Task: estimate the HSE06@PBE result for a 2D form of orthorhombic GeSe (2-layer).
Answer: theoretical band gap 1.47 eV
As measured, GeSe (Pnma) has a band gap of 1.26 eV (nanostructure, 4 layers, diffuse reflectance).

Q: What does PBE+D3(BJ) give for orthorhombic SbSeI in Pnma?
A: The volume is 30.7 Å³ per atom.
In experiments on SbSeI (Pnma), the volume is 31.15 Å³/atom (diffraction).

Q: What does LAK give for monoclinic Pb6S5Se in C2/m?
A: The theoretical smallest direct gap is 1.109 eV.

Task: estimate the GGA-PBE result for the (11-20) rhombohedral TaCu surface in R-3m (8.4 Å thick).
Answer: surface energy 1.90 J/m²

Task: estimate the GGA-PBEsol result for the (100) surface of TiPdSi2 in Pmn21 (7.8 Å film).
Answer: work function 4.66 eV

Task: estimate the PET-OMat-S (machine-learned potential) result for monoclinic CoNiGeSi in P21.
Answer: energy of formation -0.33 eV per atom

Task: estimate the HSE06@PBE result for monoclinic BiSbSe2Te in P2/m.
Answer: theoretical smallest direct gap 0.696 eV
When BiSbSe2Te (tetradymite solid solution, R-3m) is measured, the band gap is 0.3 eV (77 K, scanning tunneling spectroscopy).

Q: What does DFT-LDA give for the (11-20) trigonal ordered In0.5Al0.5P surface in P3m1 (10.0 Å thick)?
A: The electron affinity is 4.23 eV.

Q: What does GGA-PBE give for the (001) cubic ReTe2 surface in Pa-3 (13.1 Å thick) (remark: doubtful: it includes the strain energy of another functional's geometry)?
A: The surface energy is 0.61 J/m².

Task: estimate the HSE06@PBE result for the (110) monoclinic K3GaP2 surface in C2/c (21.8 Å thick).
Answer: theoretical smallest direct gap 1.822 eV

Q: What does r2SCAN+D3(BJ)-ATM give for Ti4N4Cl3Br in Fmm2 (remark: doubtful)?
A: The mean electron mass is 0.42 electron masses.

Q: What does revPBE give for monoclinic Be2Zn3S2Te3 in Cm?
A: The mean electron mass is 0.18 electron masses.

Task: estimate the HSE06@PBE result for the (11-20) surface of CaHfO2F2 in R3m (5.6 Å film).
Answer: theoretical band gap 6.07 eV

Task: estimate the r²SCAN result for the (010) monoclinic NiAl3 surface in C2/m (6.9 Å thick).
Answer: density of states within about 0.2 eV of the Fermi level 0.455 states/eV per atom

Task: estimate the SevenNet-0 (machine-learned potential) result for a substitutional As impurity at the Si site (As_Si) (site 8 of 8) in monoclinic GeSi2 in Cm (1 of 16 replaced).
Answer: substitution energy -0.12 eV

Task: estimate the PBE+SOC result for the (001) rock salt PbTe surface (19.7 Å thick) (remark: doubtful: it includes the strain energy of another functional's geometry).
Answer: surface energy 0.14 J/m²

Task: estimate the r²SCAN result for a neutral Ti monovacancy (V_Ti) (site 1 of 2) in monoclinic Hf2Ti4C3N3 in C2 (36-atom supercell).
Answer: mean outward shift of the defect site's first shell of neighbours 0.114 Å and largest shift of a host atom 0.159 Å

Q: What does GGA-PBEsol give for orthorhombic PdNi2 in Immm?
A: The density of states within about 0.2 eV of the Fermi level is 1.626 states/eV per atom, the mean Fermi velocity is 2.471 10⁵ m/s, the spin polarisation near the Fermi level is -80.62 % and the largest spin moment on one atom is 0.705 μB.

Q: What does GGA-PBEsol give for the (001) surface of MnP-type NiSi in Pnma (11.0 Å film)?
A: The work function is 4.47 eV.
As measured, NiSi (Pnma) has a work function of 4.84 eV (approximate value).

Task: estimate the GGA-PBEsol result for orthorhombic In2Sn2O6IBr in Fmmm.
Answer: volume 16.4 Å³ per atom

Task: estimate the PBE+D3(BJ) result for monoclinic NbMoSe4 in Cm.
Answer: mean spacing of the layers 6.160 Å

Q: What does PBE0@PBE give for the (001) surface plane of zabuyelite (Li2CO3) in C2/c (5.8 Å thick)?
A: The theoretical band gap is 7.37 eV.
Experimentally, bulk Li2CO3 (C2/c) has an optical gap of 7.5 eV (roughly, between 7.1 and 7.6 eV by the onset's assumed shape, at 295 K, by reflection electron energy loss spectroscopy).

Task: estimate the GGA-PBE result for the (11-20) trigonal LaBiS3 surface in P3m1 (6.9 Å thick).
Answer: ionization potential 5.12 eV

Q: What does r2SCAN+D3(BJ) give for orthorhombic Cd4Zn4SbSe5Te2 in Pmm2 (widely separated impurity pair) (remark: doubtful: it includes the strain energy of another functional's geometry)?
A: The interaction energy of the pair (negative for attraction) is -0.308 eV.

Task: estimate the GGA-PBEsol result for the (110) surface of WCu in P4/mmm (11.2 Å film).
Answer: density of states within about 0.2 eV of the Fermi level 0.831 states/eV per atom

Task: estimate the GGA-PBE result for a neutral Y monovacancy (V_Y) in cubic LuYCo4 in F-43m (24-atom supercell).
Answer: density of states within about 0.4 eV of the Fermi level 1.232 states/eV per atom, spin polarisation near the Fermi level -58.34 %, net spin moment of the cell 17.16 μB and largest spin moment on one atom 1.486 μB

Q: What does r2SCAN+rVV10 give for neutral interstitial Se (Se_i) in cubic ordered BeTe0.25Se0.75 in P-43m (vs. pure elements, 32 atoms/cell) (remark: doubtful: it includes the strain energy of another functional's geometry)?
A: The defect formation energy is 2.69 eV.

Task: estimate the r²SCAN result for the (001) orthorhombic Nb2CN surface in Pmmn (12.5 Å thick).
Answer: theoretical band gap 0.00 eV

Task: estimate the PET-OMat-S (machine-learned potential) result for monoclinic FeNi6 in C2/m.
Answer: bulk modulus 170 GPa

Q: What does PET-OMat-S (machine-learned potential) give for B1 HfC?
A: The volume is 12.5 Å³ per atom.

Q: What does r2SCAN+D3(BJ) give for a neutral S monovacancy (V_S) (site 1 of 3) in trigonal ordered SnS1.5Se0.5 in P3m1 (vs. pure elements, 24 atoms/cell) (remark: doubtful: it includes the strain energy of another functional's geometry)?
A: The defect formation energy is 2.12 eV.

Q: What does GGA-PBE give for greenockite (CdS)?
A: The volume is 25.9 Å³ per atom.
As measured, CdS (P63mc) has a volume of 25.12 Å³/atom (diffraction).